## monoclinic zirconium bismuth telluride Zr3BiTe in P21/m, monoclinic
r2SCAN+rVV10 results
atomic volume: 24.6 A^3/atom

## V2W4Mo3 in I4/mmm
r²SCAN results
atomic volume: 15.2 A^3/atom

## hexagonal SmFe4Co intermetallic in P-6m2, hexagonal
r²SCAN results
atomic volume: 15.0 A^3/atom

## monoclinic NiC8O2N6H12S2 in P21/c, monoclinic
r2SCAN+rVV10 results
atomic volume: 11.3 A^3/atom

## Ti3N2 in C2/m
r²SCAN results
atomic volume: 11.2 A^3/atom

## perovskite NaO3Sb
r²SCAN results
atomic volume: 11.3 A^3/atom
observed: volume = 11.21 Å³/atom (diffraction)

## tetragonal Sc2PdCu intermetallic in P4/mmm, tetragonal
r²SCAN results
atomic volume: 17.4 A^3/atom

## cubic RuAuBe2 intermetallic in Fm-3m, cubic
r²SCAN results
atomic volume: 11.3 A^3/atom

## monoclinic Sc4Pd2In5 intermetallic in P2/m, monoclinic
r²SCAN results
atomic volume: 21.3 A^3/atom

## Cs2CoSiO4 in Cmc21
HSE results
atomic volume: 18.9 A^3/atom
observed: volume = 18.46 Å³/atom (diffraction)

## InNaO6Si2 pyroxene
HSE results
atomic volume: 11.7 A^3/atom
observed: volume = 11.59 Å³/atom (diffraction)

## tetragonal yttrium gallium nitride Y4Ga2N in I4/mmm, tetragonal
r²SCAN results
atomic volume: 23.3 A^3/atom

## trigonal hafnium tantalum carbide HfTa3C2 in P-3m1, trigonal
LDA results
atomic volume: 13.8 A^3/atom

## hexagonal tantalum tungsten selenide TaW7Se16 in P-6m2, hexagonal
r2SCAN+rVV10 results
atomic volume: 20.8 A^3/atom

## tetragonal scandium iron iridium boride Sc2FeIr5B2 in P4/mbm, tetragonal
r²SCAN results
atomic volume: 13.3 A^3/atom
observed: volume = 13.30 Å³/atom (diffraction)

## Heusler AlCo2Ta
r²SCAN results
atomic volume: 13.0 A^3/atom

## monoclinic tantalum niobium carbide TaNb2C3 in C2/m, monoclinic
r²SCAN results
atomic volume: 11.2 A^3/atom

## tetragonal cadmium gold tin selenide CdAu2SnSe4 in I-42m, tetragonal
r2SCAN+rVV10 results
atomic volume: 27.2 A^3/atom

## orthorhombic strontium aluminum sulfide SrAl2S4 in Cccm, orthorhombic
r²SCAN results
atomic volume: 23.7 A^3/atom

## tetragonal copper mercury selenide CuHgSe2 in I-42d, tetragonal
r2SCAN+rVV10 results
atomic volume: 23.9 A^3/atom

## orthorhombic ZrTiMo intermetallic in Imma, orthorhombic
r²SCAN results
atomic volume: 18.5 A^3/atom

## rhombohedral AlB2BiO6 in R-3, rhombohedral
r²SCAN results
atomic volume: 10.2 A^3/atom

## rhombohedral IPb2Sb in R-3m, rhombohedral
r2SCANh results
atomic volume: 36.4 A^3/atom

## tetragonal zirconium titanium germanide ZrTi2Ge in P42/n, tetragonal, ISPIN = 1
r²SCAN results
atomic volume: 18.3 A^3/atom

## tetragonal thallium copper telluride TlCu4Te3 in P4/mmm, tetragonal, ISPIN = 1
r²SCAN results
atomic volume: 28.3 A^3/atom

## monoclinic thallium zirconium sulfide Tl2Zr3S6 in C2/m, monoclinic
r²SCAN results
atomic volume: 24.6 A^3/atom

## anti-B-sesquioxide-type Mg3N2
r²SCAN results
atomic volume: 11.5 A^3/atom

## Ti2ReRu in P4/mmm
r²SCAN results
atomic volume: 14.7 A^3/atom

## CdAl2GeN4 in I-42m
r²SCAN results
atomic volume: 11.7 A^3/atom

## rhombohedral magnesium tungsten oxide Mg3WO6 in R-3, rhombohedral
r2SCAN+U results
atomic volume: 10.9 A^3/atom

## orthorhombic Sc5Pd2Ga5 intermetallic in Immm, orthorhombic
r²SCAN results
atomic volume: 18.3 A^3/atom

## trigonal cadmium tantalum oxide Cd4Ta2O9 in P-3c1, trigonal
HSE results
atomic volume: 13.0 A^3/atom